r²SCAN gives the orthorhombic AuNb (1 0 0) surface (Cmme, #67) (5.4 Å thick layer) a work function of 4.23 eV.

vdW-DF2 predicts that the rhombohedral CdPb<sub>3</sub>S<sub>5</sub>Sn (11-20) surface (R3m, #160) (6.1 Å thick layer) has an electron affinity of 4.53 eV.

GGA-PBEsol predicts that a (11-20) surface slab of As<sub>2</sub>CuY<sub>2</sub> (~8 Å thick, indexed on the ordered crystal's axes) has a density of states within about 0.2 eV of the Fermi level of 0.569 states/eV per atom.

GGA-PBEsol gives the tetragonal Al<sub>2</sub>Ir<sub>3</sub>Mo (1 1 0) surface (P4/mmm, #123) (8.1 Å thick layer) a work function of 4.91 eV.

GGA-PBEsol predicts that a neutral Rb interstitial in Rb2Li4SbBi (Pmm2) (32-atom cell) has a theoretical widest gap near the Fermi level of 0.458 eV and a theoretical gap between filled and empty levels of 0.000 eV.

SevenNet-0 (machine-learned potential) predicts that a neutral Cd-on-Zn antisite defect (Cd<sub>Zn</sub>) (next to 1 Se and 3 Te) in monoclinic Cd<sub>2</sub>SeTe<sub>3</sub>Zn<sub>2</sub> (Pm, #6) (supercell size: 32 atoms, reference: pure elements) has a formation energy of 0.08 eV.

HSE06 gives a (110) film of Cs2NaTiCl6 (about 11 Å thick) a magnetic moment of 0.10 μB/atom.

GGA-PBEsol predicts that the (001) surface of BaAg4As2 (P42/mnm) (4.3 Å film) has an ionization potential of 2.90 eV.

r²SCAN+rVV10 gives a neutral Ti-on-Ta antisite defect (Ti<sub>Ta</sub>) (3-fold site) in trigonal C<sub>4</sub>Si<sub>2</sub>Ta<sub>3</sub>Ti<sub>3</sub> (P-3m1, #164) (supercell size: 48 atoms, reference: pure elements) (remark: doubtful: it includes the strain energy of another functional's geometry) a formation energy of -0.77 eV.

mBEEF gives cubic Fe<sub>3</sub>Ge (Pm-3m, #221) a density of states within about 0.4 eV of the Fermi level of 0.538 states/eV per atom, a spin polarisation near the Fermi level of -6.29 % and a largest spin moment on one atom of 2.486 μB. As measured, Fe3Ge (Pm-3m) has an ordered moment of 2.2 μB (for Fe, by magnetisation measurements).

r²SCAN gives a substitutional N impurity at the S site (N<sub>S</sub>) (next to 2 Mn and 1 Ni) in orthorhombic MnNiS<sub>4</sub> (Imma, #74) (12.5% N-doped) (remark: not the ground state) a density of states within about 0.4 eV of the Fermi level of 0.289 states/eV per atom, a spin polarisation near the Fermi level of 10.88 % and a net spin moment of the cell of 4.784 μB.

HSE06 gives the rhombohedral BiKSe<sub>2</sub> (11-20) surface (R3m, #160) (4.2 Å thick layer) a theoretical band gap of 2.92 eV. In the lab, bulk BiKSe2 (R-3m) shows a band gap of 1.09 eV (powder, diffuse reflectance).

rSCAN gives Ca3SeC3 (P-6m2) a volume of 19.0 Å³/atom.

HSE06 gives a substitutional Sn impurity at the In site (Sn<sub>In</sub>) in cubic InPt<sub>7</sub> (Fm-3m, #225) (substituted fraction x = 1/4) a density of states within about 0.4 eV of the Fermi level of 0.796 states/eV per atom.

r²SCAN+SOC predicts that the rhombohedral BiLaTeY (11-20) surface (R3m, #160) (6.7 Å thick layer) (remark: doubtful: it includes the strain energy of another functional's geometry) has a surface energy of 0.88 J/m2.

GGA-PBEsol predicts that the orthorhombic Al<sub>3</sub>CoCu<sub>2</sub>Hf<sub>2</sub>Zr (0 1 0) surface (Amm2, #38) (22.3 Å thick layer) has a work function of 3.62 eV.